Computed values

orthorhombic NaBiSe2 in Imma by PBE -> average volume per atom 26.9 Å³/atom
tetragonal NaBa4Bi3O in I4/mcm, +3% uniaxial strain along [001] by MACE-MPA-0 (machine-learned potential) -> average volume per atom 37.3 Å³/atom
trigonal MgGe2HfO5 in P3m1 by rVV10 -> average volume per atom 15.3 Å³/atom
trigonal Sn3S4Se2 in P-3m1, P-3m1 order with 17% unlike pairs by LDA -> average volume per atom 22.7 Å³/atom
CaF2-type NiSi2, -1.2% biaxial strain in the (001) plane by MACE-MPA-0 (machine-learned potential) -> average volume per atom 13.3 Å³/atom; vs observed: unstrained NiSi2 (Fm-3m): volume 13.17 Å³/atom (diffraction)
tetragonal NiAl4 in I4/mmm by PET-OMat-S (machine-learned potential) -> average volume per atom 14.6 Å³/atom
orthorhombic PtNiGe2 in Pmc2_1, -2.4% biaxial strain in the (001) plane by PBE -> average volume per atom 15.0 Å³/atom
cubic Fe in Fm-3m by PBE (remark: doubtful) -> average volume per atom 10.2 Å³/atom; vs observed: Fe (Im-3m): volume 11.78 Å³/atom (298 K, diffraction)
monoclinic HfTi3N4 in C2/m, -2% biaxial strain in the (100) plane by GFN1-xTB (tight binding) -> average volume per atom 9.1 Å³/atom
trigonal Ti2Si3C5 in P3m1, +1.6% uniaxial strain along [1-100] by PBE -> average volume per atom 11.7 Å³/atom
cobalt pentlandite (Co9S8), +1% biaxial strain in the (001) plane by r2SCAN -> average volume per atom 13.7 Å³/atom; vs observed: unstrained Co9S8 (Fm-3m): volume 14.39 Å³/atom (diffraction)
Sn2Ge3Si3 in Cm, +2% uniaxial strain along [100] by GFN1-xTB (tight binding) -> average volume per atom 25.3 Å³/atom